Calculated properties

## Na2UO4 (Cmmm)
r²SCAN+rVV10 results
magnetic moment per atom: 0.0 μ_B/atom

## TiAuAl (P63/mmc)
r²SCAN+rVV10 results
density ρ: 9.28 g/cc
energy relative to the most stable decomposition products: -34 meV atom⁻¹
atomization energy per atom: 4.71 eV atom⁻¹
electronic DOS g(EF): 0.57 per eV per atom

## half-Heusler MgPdSb (F-43m)
phonons alone in r²SCAN, at 300 K results
r2SCAN electron mean free path at 300 K: 11.5 nm

## LiRuGa2 (P4/mmm)
r2SCAN meta-GGA results
magnetic moment per atom: 0.0 μ_B/atom

## Zr2P3Se (P4mm)
r²SCAN+rVV10 results
formation energy: -1.2 eV atom⁻¹

## CaGaSi (P-6m2)
anisotropic Eliashberg theory in PBEsol results
Tc (aniso. Eliashberg): 7.3 K

## RbSc5Te8 (C2/m)
r²SCAN, of the electrons alone, at long wavelengths results
birefringence Δn: 0.355
real part of the refractive index: 3.085

## KCu4S3 (P4/mmm)
r2SCAN meta-GGA results
formation energy: -0.5 eV atom⁻¹

## TeCl2F2 (P-421m)
r²SCAN+D4 results
calculated minimum direct band gap: 4.28 eV

## Zn2GeS4 (I-4)
HSE06 hybrid DFT results
calculated band gap: 3.1 eV

## NaLiPdTe2 (Cmc21)
HSE06 hybrid DFT results
calculated minimum direct band gap: 1.56 eV

## BaSbSe2F (P21/m)
r2SCAN meta-GGA results
electronic part of the relative permittivity at the r²SCAN level: 8.67

## Bi2NiTiO6 (P21/c)
r²SCAN+U results
maximum local magnetic moment: 1.70 μB
μ0M: 0.00 T
energy gain of the FM state over the most stable alternative spin configuration: -3.8 meV per magnetic atom

## Ti3O4 (I4/mmm)
r2SCAN meta-GGA results
density ρ: 4.97 g/cc
energy relative to the most stable decomposition products: 40 meV atom⁻¹
atomization energy per atom: 6.65 eV atom⁻¹
electronic DOS g(EF): 0.30 per eV per atom

## TlF-I
r2SCAN meta-GGA results
density ρ: 8.60 g/cc
energy relative to the most stable decomposition products: -220 meV atom⁻¹
atomization energy per atom: 3.36 eV atom⁻¹
observed: TlF (Pbcm): density = 8.23 g/cm³ (277 K), cohesive energy = 582 kJ/mol (heats of formation)

## Sc3BeAl3Ge2 (P-62m)
r2SCAN meta-GGA results
formation energy: -0.6 eV atom⁻¹

## tetragonal WSi2 (I4/mmm)
GGA-PBEsol results
electrical resistivity due to phonon scattering at 300 K along the least resistive direction: 8.39 uOhm cm
ratio of the resistivity along the least conductive direction to that along the most conductive: 1.48
resistivity due to phonon scattering at 77 K, calculated with Ziman's formula: 1.07 uOhm cm
phonon-limited temperature coefficient of resistivity α (300 K): 0.41 % per K
Drude relaxation time at 300 K: 58.8 fs
PBEsol plasma energy: 2.79 eV
observed: plasma energy = 1.8 eV (along c, optical)

## Sc4N3H (R-3m)
r2SCAN meta-GGA results
formation energy: -1.7 eV atom⁻¹

## NaAsTe2 (C2/c)
r2SCAN meta-GGA results
calculated Kane energy at the minimum direct band gap: 0.71 eV

## LiMgSn (P-62m)
GGA-PBEsol results
average volume per atom: 21 Å³ per atom

## HgPSeS2 (P-1)
r2SCAN meta-GGA results
electron density-of-states effective mass: 0.55 m_0
effective electron mass mn* in the direction of lowest mass: 0.32 m_0
heaviest principal electron mass: 1.23 m_0
interband spacing to the next-higher band at the electron band edge: 0.73 eV
hole density-of-states effective mass: 1.22 m_0
hole effective mass in the lightest direction: 0.42 m_0

## TlCaBr2Cl (Amm2)
G0W0 with spin-orbit coupling results
calculated band gap: 6.1 eV

## Ba2ZnTeO6 (R-3m)
DD-r²SCANH with spin-orbit coupling results
calculated band gap: 5.1 eV
observed: band gap = 3.52 eV (12-layer polytype, powder, UV-visible absorption)

## HgCdO2 (C2/m)
optB86b-vdW results
magnetic moment per atom: 0.0 μ_B/atom